DFT results

Crystal, Symmetry, Case, experiment, Theory, Remark, Calculated band gap [eV]
Zn5Se3STe, Cm, "(001) biaxial strain, ε = -1%", -, evGW0@r²SCAN, -, 2.4
Mg2Cd3S5, R3m, +1.5% biaxial (0001) strain at constant perpendicular cell length, -, MN15, -, 3.9
LaGaAl3, Fmm2, -, -, PBEsol, -, 0.0
beta-MoGe2, -, [100] axis strained uniaxially by -2.4%, "unstrained MoGe2 (phase not stated): band gap = 0 eV (metallic, no gap)", HSE06, -, 0.0
FeC4O4, Ibam, -, -, HSE06, -, 3.2
HgIn2Se4, P-42m, -, HgIn2Se4 (I-4): band gap = 1.45 eV, mBEEF, -, 1.1
AlBN2, P-4m2, at 10 GPa, -, r²SCAN-L, -, 3.4
ScZr2Zn, I-4m2, -, -, HSE06, -, 0.0
W5Ru3, Pm, -, -, HSEsol, -, 0.0
BaAu2As2, P21/m, -, -, HSE03+SOC, -, 0.0
CsBaAs, P4/nmm, -, -, HSEsol, -, 1.3
BaSrHf3O8, Cm, -, -, vdW-DF-cx, -, 4.2
TaVSi4, Cm, -, -, MS2, -, 0.0
In4As3P, Cm, -, -, HSE06, -, 0.6
Zr3Ti6CN2, C2/m, "(001) biaxial strain, ε = +0.8%", -, TM, -, 0.0
Mg2Cd3Se3Te2, R3m, "-3.6% [0001] uniaxial strain, lateral dimensions fixed", -, B1WC, -, 1.3
AlCu, Cmmm, -, "AlCu (body-centered orthorhombic): band gap = 0 eV (metallic, no gap)", HISS, -, 0.0
Ga2Al3N5, I4/mmm, -, "Ga2Al3N5 (alloy, P63mc): band gap = 5.0 eV (film, 10 K, band-edge photoluminescence peak)", PBE0, -, 4.1
KCaScF6, P-6, -, -, HSE06, -, 8.5
K2Te, Cmcm, -, -, PBEsol, -, 1.1
chalcopyrite ZnSiN2, -, "(001) biaxial strain, ε = +1%", -, GLLB-SC, -, 5.0
Li2Ba2BiAs, P-6m2, -, -, B1WC, -, 1.3
SrLaCo, Cmcm, -, -, HSEsol, -, 0.0
CuC2N2Se2, P-1, -, -, HSE06+D3(BJ), -, 1.4
Mn3PdPt2Ni6, C2/m, -, -, HSE06, doubtful: the cell isn't fully relaxed, 0.0
Cd2HgZnS4, R3m, -, -, DSH+SOC, -, 2.0
Y2PdSn, Amm2, -, -, SCAN, -, 0.0
LiAgTa2O6, R3, -, -, DSH, -, 4.9
YCuOS, R-3m, -, -, HSE06, -, 2.9
RuRh, Pmmn, using the RuPt cell parameters, -, HSE06, -, 0.0
LaLu3S4F4, Imm2, -, -, HSE06, -, 3.3
SnSi7, I-42m, -2% biaxial strain in the (001) plane, -, HSE03, -, 0.6